Calculations on NbPt (space group Amm2) (uniaxial [001] strain of +0.5%) with r²SCAN yield a volume per atom of 16.6 Å³ per atom.
Calculations on Rb2KIrF6 (space group Fm-3m) with PET-OMAD-S (machine-learned potential) yield a volume per atom of 17.8 Å³ per atom.
With GGA-PBEsol, we obtain for La7Zn (space group Fm-3m) a volume per atom of 30.9 Å³ per atom.
Calculations on ZrS (space group P4/nmm) (-1% (001) biaxial strain) with DFT-LDA yield a volume per atom of 16.8 Å³ per atom. Experiment gives unstrained ZrS (P4/nmm) a volume of 19.88 Å³/atom (diffraction).